PbS3 (space group Aea2) was studied in r²SCAN+rVV10, where its net magnetic moment μ equals 0.00 μ_B/atom.

Within r²SCAN+rVV10, a (210)-oriented TlSb₁₅Br₄₈ surface (space group Cm, #8) is found to have a surface energy of 0.17 J/m².

Within r²SCAN+U, Bi₂Mn₁₃Al₄Ge₂O₂₈ (space group C2/m, #12) is found to have a calculated density of 5.16 g/cm^3 and an energy above the lowest-energy combination of other phases of 69 meV/atom.

rock-salt calcium monotelluride was studied in r²SCAN+rVV10, where its average volume per atom equals 32.0 Å3/atom. In experiments on CaTe (Fm-3m), the volume is 31.93 Å³/atom (diffraction).

silicon(IV) oxide (space group C2/m, #12) was studied in HSE06, where its theoretical smallest direct gap equals 7.46 eV. In the lab, SiO2 (P42/mnm) shows an optical gap of 8.75 eV (single crystal, 290 K, optical absorption threshold).

Ag₅Ga₂ (space group C2/c, #15) was studied in r2SCAN, where its calculated density equals 9.51 g/cm^3, its energy above the lowest-energy combination of other phases equals 23 meV/atom, its cohesive energy per atom equals 2.85 eV per atom and its electronic DOS g(EF) equals 0.26 per eV per atom.

Within PBEsol, the (100) surface of LaRhGe3 (space group I4mm) is found to have a surface energy of 1.13 J/m².

Within r2SCAN, a (11-22)-oriented ScRuAl surface (space group P-6m2, #187) is found to have a work function Φ of 3.73 eV.

CrGeSbO₆ (space group P4₂nm, #102) was studied in r²SCAN+U+rVV10, where its calculated density equals 6.19 g/cm^3 and its energy above the lowest-energy combination of other phases equals -2 meV/atom.

a (10-12)-oriented Zr₈Ga₄CN₃ surface (space group P-3m1, #164) was studied in r2SCAN, where its work function Φ equals 3.39 eV.

Within r2SCAN, Tl₂HgSiSe₄ (space group I-42m, #121) is found to have a bulk modulus B of 29 GPa.

Within HSE06, orthorhombic Y2W3O12 (space group Pbcn) is found to have a net magnetic moment μ of 0.00 μ_B/atom.

CaPd₃P (space group P4/nmm, #129) was studied in r2SCAN, where its net magnetic moment μ equals 0.00 μ_B/atom.

Within HSE06, Cu2CdSiSeS3 (space group Cm) is found to have a theoretical smallest direct gap of 2.13 eV.

SrH(OH) (space group P21/m) was studied in HSE06, where its theoretical energy band gap equals 4.50 eV.

Within r2SCAN, CaPtZn (space group Cmcm) is found to have a net magnetic moment μ of 0.00 μ_B/atom.

Hf₆C (space group P-31m, #162) was studied in LDA, where its net magnetic moment μ equals 0.00 μ_B/atom.

Within HSE06, La8InAl7O24 (space group Pm-3m) is found to have an E_form of -3.29 eV per atom.

NiIrGe₂ (space group Pmc2₁, #26) was studied in r2SCAN, where its bulk modulus B equals 167 GPa.

RhGeTe₄ (space group C2/m, #12) was studied in r²SCAN+D4, where its E_form equals -0.23 eV per atom.

Within r2SCAN, HfCoSn (space group P-62m, #189) is found to have a net magnetic moment μ of 0.00 μ_B/atom.

W₃I₇ (space group C2/c, #15) was studied in r2SCAN, where its E_form equals -0.25 eV per atom.

CuAuInAlSe₄ (space group I-4, #82) was studied in HSE06+D3, where its average volume per atom equals 23.5 Å3/atom.

a (001)-oriented Ca₈In₃ surface (space group P-1, #2) was studied in RPBE, where its H adsorption energy (RPBE) equals -0.94 eV, its *CH₃ adsorption energy ΔE from RPBE equals -0.11 eV and its ΔE_H* − ΔE_CH₃* from RPBE equals -0.83 eV.

LuZr₂N₃ (space group P-3m1, #164) was studied in r2SCAN, where its net magnetic moment μ equals 0.00 μ_B/atom.

Within r²SCAN+rVV10, Ag₂ZnGeTe₄ (space group I-4, #82) is found to have a (001) surface energy (lowest-energy termination) of 0.436 J/m².

AlTaN₂ (space group P6₃/mmc, #194) was studied in r2SCAN, where its calculated density equals 10.40 g/cm^3, its energy above the lowest-energy combination of other phases equals 114 meV/atom and its cohesive energy per atom equals 6.66 eV per atom.

Within HSE06, PZT 40/60 (space group Amm2, #38) is found to have an average volume per atom of 13.6 Å3/atom.

Within r²SCAN, against HSE06's band edges, the Mg interstitial in La₄Bi₂O₉ (space group P1, #1) is found to have an EC − ED of 1.21 eV and a trap depth of the deepest defect level, relative to the nearest band edge of 1.78 eV.

Within HSE06, Ba₁₂Ru₃WO₂₈ (space group P-1, #2) is found to have a theoretical smallest direct gap of 0.65 eV.

Within r²SCANh, Li₁₆Tl₁₅Zn₁₆PtS₃₂ (space group P1, #1) is found to have an E_form of -0.94 eV per atom.

a (10-11)-oriented Bi₂AsTe surface (space group R-3m, #166) was studied in r²SCAN+rVV10, where its work function Φ equals 4.21 eV.